First-principles data

Experiment gives unstrained Pd3V (I4/mmm) a volume of 14.34 Å³/atom (diffraction). Within SevenNet-0 (machine-learned potential), L12 Pd₃V (+1.6% (111) biaxial strain) (remark: not the ground state) is found to have a volume per atom of 15.2 Å3/atom. Within WC, MgCa₂Te₃ (P-3m1) is found to have a volume per atom of 29.4 Å3/atom. Within PBEsol, AuK₂H (R-3m) is found to have a volume per atom of 27.9 Å3/atom. Within PET-MAD-S 1.6 (machine-learned potential), SnMgCuNaSe₄ (I-4) is found to have a volume per atom of 26.7 Å3/atom. CdTl4P4S (R3m) (at 1 GPa) was studied in HISS, where its volume per atom equals 25.9 Å3/atom. ZnBeMgSe₃ (P3m1) was studied in HSE06, where its volume per atom equals 22.1 Å3/atom. ZnIn (I4₁/amd) was studied in HSE06, where its volume per atom equals 20.8 Å3/atom. Experimentally, unstrained MnTe (P63/mmc) has a volume of 25.20 Å³/atom (diffraction). Within SevenNet-0+D3(BJ) (machine-learned potential), MnTe (Cmc2₁) (+2.4% (100) biaxial strain) is found to have a volume per atom of 31.4 Å3/atom.